{"formula": "SnS", "sg": "P6₃mc, hexagonal", "case": "lattice fixed to that of PbS", "xc": "rev-vdW-DF2", "remark": "without LO-TO splitting", "highest zone-center phonon frequency [cm⁻¹]": 235}
{"formula": "TiTaRu2", "sg": "P4/mmm", "case": "+2% uniaxial strain along [001], other dimensions held", "xc": "PET-OMat-S (machine-learned potential)", "remark": "without LO-TO splitting", "highest zone-center phonon frequency [cm⁻¹]": 260}
{"formula": "LiCH3O3", "sg": "Pna21", "case": "-1% biaxial strain in the (001) plane", "xc": "PBE+D3(BJ)", "remark": "without LO-TO splitting", "highest zone-center phonon frequency [cm⁻¹]": 3391}
{"formula": "AlAgCaLi", "sg": "F-43m, cubic", "case": "at p = 7.5 GPa", "xc": "PET-OMAD-S (machine-learned potential)", "remark": "without LO-TO splitting", "highest zone-center phonon frequency [cm⁻¹]": 357}
{"formula": "calcite-type CdCO₃", "xc": "DFT-PBE", "remark": "without LO-TO splitting", "highest zone-center phonon frequency [cm⁻¹]": 1354, "measured": "highest zone-centre phonon = 1393 cm⁻¹ (powder, Raman at ambient conditions)"}
{"formula": "Al3As2Sb", "sg": "I-4m2", "xc": "DFT-r2SCAN", "remark": "without LO-TO splitting", "highest zone-center phonon frequency [cm⁻¹]": 374}
{"formula": "LuLaO₃", "sg": "P3m1, trigonal", "case": "(0001) biaxial strain, ε = +1%", "xc": "DFT-PBEsol", "remark": "without LO-TO splitting", "highest zone-center phonon frequency [cm⁻¹]": 517}
{"formula": "AlScO₃", "sg": "C2/m, monoclinic", "case": "(001) biaxial strain, ε = +1.6%", "xc": "DFT-PBEsol", "remark": "without LO-TO splitting", "highest zone-center phonon frequency [cm⁻¹]": 766}
{"formula": "AlGa₃In₂N₆", "sg": "P3m1, trigonal", "xc": "PET-OMat-S (machine-learned potential)", "remark": "without LO-TO splitting", "highest zone-center phonon frequency [cm⁻¹]": 611}
{"formula": "B₂NP", "sg": "P-6m2, hexagonal", "case": "lattice fixed to that of B₂NAs", "xc": "rev-vdW-DF2", "remark": "without LO-TO splitting", "highest zone-center phonon frequency [cm⁻¹]": 1152}
{"formula": "YInO₃", "sg": "P3m1, trigonal", "xc": "DFT-PBEsol", "remark": "without LO-TO splitting", "highest zone-center phonon frequency [cm⁻¹]": 501, "measured": "YInO3 (P63cm): highest zone-centre phonon = 611 cm⁻¹ (powder, 295 K, Raman)"}
{"formula": "ZrGeO4", "sg": "P-4m2", "xc": "rigid-ion Morse (force field)", "remark": "without LO-TO splitting", "highest zone-center phonon frequency [cm⁻¹]": 1001, "measured": "ZrGeO4 (I41/a): highest zone-centre phonon = 802 cm⁻¹ (powder, Raman spectroscopy)"}
{"formula": "Al₂AgTi", "sg": "Fm-3m, cubic", "xc": "PET-OMat-S (machine-learned potential)", "remark": "without LO-TO splitting", "highest zone-center phonon frequency [cm⁻¹]": 284}
{"formula": "Mg₃Cd₃SSe₅", "sg": "P3m1, trigonal", "xc": "MACE-MPA-0+D3(BJ) (machine-learned potential)", "remark": "without LO-TO splitting", "highest zone-center phonon frequency [cm⁻¹]": 351}
{"formula": "cubic TiBaO₃", "sg": "Pm-3m, cubic", "case": "under uniaxial strain of +0.5% in the [110] direction", "xc": "PET-MAD-S 1.6 (machine-learned potential)", "remark": "without LO-TO splitting", "highest zone-center phonon frequency [cm⁻¹]": 459, "measured": "unstrained TiBaO3 (tetragonal perovskite, P4mm): highest zone-centre phonon = 520 cm⁻¹ (powder, 300 K, Raman spectroscopy)"}
{"formula": "CdPb₂S₃", "sg": "P-3m1, trigonal", "xc": "PET-MAD-S 1.6 (machine-learned potential)", "remark": "without LO-TO splitting", "highest zone-center phonon frequency [cm⁻¹]": 261}
{"formula": "1T-TiSe2", "sg": "P-3m1", "case": "-3.6% biaxial strain in the (0001) plane", "xc": "r2SCAN+rVV10", "remark": "without LO-TO splitting", "highest zone-center phonon frequency [cm⁻¹]": 331}
{"formula": "LaPt2GeSi", "sg": "Pmm2", "xc": "PET-MAD-S 1.6 (machine-learned potential)", "remark": "without LO-TO splitting", "highest zone-center phonon frequency [cm⁻¹]": 302}
{"formula": "SnGeS2", "sg": "Pm", "xc": "DFT (LDA)", "remark": "without LO-TO splitting", "highest zone-center phonon frequency [cm⁻¹]": 274}
{"formula": "NaAgCl2", "sg": "R3m", "xc": "PET-OMat-S+D3(BJ) (machine-learned potential)", "remark": "without LO-TO splitting", "highest zone-center phonon frequency [cm⁻¹]": 232}
{"formula": "ordered In₀.₂₅Al₀.₇₅N", "sg": "P3m1, trigonal", "xc": "PET-MAD-S 1.6 (machine-learned potential)", "remark": "without LO-TO splitting", "highest zone-center phonon frequency [cm⁻¹]": 816}
{"formula": "4H-SiC", "sg": "P6₃mc, hexagonal", "case": "relaxed from P63mc", "xc": "DFT-PBE", "remark": "without LO-TO splitting", "highest zone-center phonon frequency [cm⁻¹]": 894, "measured": "SiC (3-layer polytype, F-43m): highest zone-centre phonon = 795 cm⁻¹ (Raman)"}
{"formula": "Pd₃Co₅", "sg": "Pm, monoclinic", "xc": "MEAM (force field)", "remark": "without LO-TO splitting", "highest zone-center phonon frequency [cm⁻¹]": 314}
{"formula": "NaSbF₆", "sg": "Fm-3m, cubic", "xc": "DFT-PBEsol", "remark": "without LO-TO splitting", "highest zone-center phonon frequency [cm⁻¹]": 628}